Computed values

crystal, space group, system, functional, remark, result, measured
NbWSe3Te, P3m1, "Ta substituting for Nb, 1 in 4", PET-MAD-S 1.6 (machine-learned potential), doubtful: it includes the strain energy of another functional's geometry, substitution energy 0.29 eV, -
AlB2-type MgB2, P6/mmm, "Ga substituting for Mg, 1 in 8", DFT-PBE, -, substitution energy 1.29 eV, -
rock-salt hafnium carbide(001) surface, Fm-3m, slab thickness = 6.9 Å, DFT-PBE, -, density of states within about 0.2 eV of the Fermi level 0.163 states/eV per atom, -
Bi2Te2Se, R-3m, "two-dimensional structure, layer count 1", PBE+D3(BJ), -, theoretical band gap 0.91 eV, "bulk Bi2Te2Se (tetradymite, rhombohedral, R-3m): band gap 0.26 eV (powder, 300 K, diffuse reflectance FT-IR)"
Ti5Ga3, P63/mcm, "Zn_Ga, x_Zn = 8.33%", DFT-PBEsol, -, density of states within about 0.4 eV of the Fermi level 1.012 states/eV per atom, -
HfSnO4(101) surface, I41/amd, slab thickness = 9.7 Å, PBE0@PBE, -, theoretical band gap 4.37 eV, -
MgIn, Amm2, -, DFT-r2SCAN, -, density of states within about 0.4 eV of the Fermi level 0.407 states/eV per atom, -
fcc silver(111) surface, -, slab thickness = 9.4 Å, SCC-DFTB (tight binding), -, surface energy 1.07 J/m2, Ag (Fm-3m): mean surface energy 1.14 J/m²